trigonal LaNiO₆At (space group P312) / revPBE0 / theoretical widest gap near the Fermi level: 2.015 eV / theoretical gap between filled and empty levels: 2.015 eV
tetragonal Si₆Ge₅Sn (space group P4̄m2), neutral Sn on the Ge site (SnGe) (site 1 of 3), 24-atom simulation cell / HISS / theoretical widest gap near the Fermi level: 0.922 eV / theoretical gap between filled and empty levels: 0.922 eV
monoclinic Mg₂Cd₅STe₆ (space group Cm) / HSE06 / theoretical widest gap near the Fermi level: 1.744 eV / theoretical gap between filled and empty levels: 1.744 eV
hexagonal MoTe₂ (space group P6̄m2) / MN12-SX / theoretical widest gap near the Fermi level: 1.300 eV / theoretical gap between filled and empty levels: 1.300 eV; vs expt.: MoTe2 (2H, P63/mmc): band gap 1.0 eV